Calculated properties

formula  space group  case  experiment  theory  cell volume per atom [Å3/atom]
CaCdZnSb2  P3m1  -1% biaxial strain in the (0001) plane  -  GGA-PBE  28
ordered LiCl0.75Br0.25  #12  (010) in-plane biaxial strain of -1.2%  -  PET-OMat-S+D3(BJ) (machine-learned potential)  17
ordered Cd0.5Zn0.5S  #160  -  -  GGA-PBEsol  22
NiAl  #194  -  NiAl (Pm-3m): volume 11.96 Å³/atom (diffraction)  LDA  12
GeAs2S2Te2  Cm  -  -  GGA-PBEsol  26
ordered NbAs0.5P0.5  #44  (001) in-plane biaxial strain of +1%  -  GGA-PBE  17
SrCaSi  Pnma  -  volume 30.63 Å³/atom (diffraction)  GGA-PBEsol  29
Mn2OS  P21/m  -0.8% biaxial strain in the (100) plane  -  GGA-PBEsol  13
B2 NiSi  #221  -  NiSi (Pnma): volume 12.09 Å³/atom (diffraction)  MACE-MPA-0 (machine-learned potential)  11
rutile GeO2  -  under 16 GPa pressure  GeO2 (P42/mnm) at ambient pressure: volume 9.20 Å³/atom (diffraction)  MACE-MPA-0 (machine-learned potential)  9
PF5  I4/m  -  -  r2SCAN+D3(BJ)  12
Y4Sc2InGaN8  #6  -  -  PET-OMat-S (machine-learned potential)  13
Co3Cu4  R-3m  -  -  MEAM (force field)  12
Hf5ZrN6  #187  (0001) in-plane biaxial strain of -2%  -  r²SCAN  11
LiAg  #156  uniaxial [11-20] strain of +2%  unstrained LiAg (Pm-3m): volume 15.90 Å³/atom (diffraction)  PET-OMat-S (machine-learned potential)  18
Sr2ZrNbO6  #123  -  -  GGA-PBE  14